DFT results

Q: What does PBEsol give for BiSbOTe2 (Cmc21)?
A: The volume is 26.6 Å^3/atom.

Q: What does r2SCAN give for CoPtBr6 (C2/m) (AFM stacking of FM (110) layers)?
A: The calculated electronic band gap is 1.22 eV.

Task: estimate the PBEsol result for Ba2PbS3 (P-3m1).
Answer: min. optical phonon freq. at Γ (imag. as negative) 37.91 cm^-1, average ε∞ 6.671 and isotropically averaged refractive index n(λ → ∞) 2.583

Task: estimate the SCAN+rVV10 result for GdIn2 (P6/mmm).
Answer: magnetic moment 2.45 μ_B/atom

Q: What does r2SCAN give for AlB4Sb3As2 (R3m) (remark: doubtful: the cell's symmetry or starting geometry may have kept it from a lower structure)?
A: The average DOS within approximately ±0.2 eV of the Fermi level is 0.265 states/eV per atom.

Q: What does PBEsol give for Pb2Sn2ZnS5 (R3m)?
A: The formation enthalpy is -0.47 eV per atom.

Q: What does MACE-MPA-0 (machine-learned potential) give for Ti8AgAuGa6 (I4/mmm)?
A: The formation enthalpy is -0.41 eV per atom.

Task: estimate the PBEsol result for Ga2Si2Se7 (C2/m) (remark: doubtful: the gap is so narrow that the bands may be crossed or inverted).
Answer: calculated smallest direct gap 0.233 eV

Q: What does r2SCAN give for a two-dimensional (2D) nanosheet of ZrSiTe (uniaxially strained by +3% along a shortest lattice vector, transverse dimensions unchanged)?
A: The workfunction is 4.90 eV.

Q: What does PBEsol give for Cr4FeAl5 (P4/mmm)?
A: The D_calc is 5.037 g/cc, the mean nearest-neighbor separation is 2.564 angstrom, the a-axis lattice constant is 2.983 angstrom, the lattice parameter c is 14.77 angstrom and the average Cr-site bond length (12 nearest neighbors) is 2.720 angstrom.

Q: What does HSE06 give for HfCrN (P4/nmm) (ε_[001] = +1%, uniaxial)?
A: The average DOS within approximately ±0.2 eV of the Fermi level is 0.315 states/eV per atom, the ΔE vs. the undeformed cell is 1.518 meV/atom and the uniaxial stress (+ tensile, − compressive) is 3.885 GPa.

Task: estimate the HSE06 result for NiPt2AgAl4 (Pmmm).
Answer: volume 14.2 Å^3/atom

Task: estimate the rev-vdW-DF2+SOC result for L21 ZrCo2Al.
Answer: average DOS within approximately ±0.2 eV of the Fermi level 0.521 states/eV per atom, maximum local spin moment 0.547 μ_B and maximum absolute local orbital moment 0.017 μ_B

Q: What does HSE06 give for PbCd4Se5 (Imm2) (-3% uniaxial strain along [001])?
A: The calculated electronic band gap is 1.93 eV.

Task: estimate the r2SCAN+D3(BJ) result for C6H4ClN3 (P-1).
Answer: volume 10.4 Å^3/atom
When it is measured, the volume is 10.63 Å³/atom (100 K, diffraction).

Q: What does PBEsol give for CrIrPd6 (P4/mmm) (remark: doubtful)?
A: The compression modulus is 213 GPa.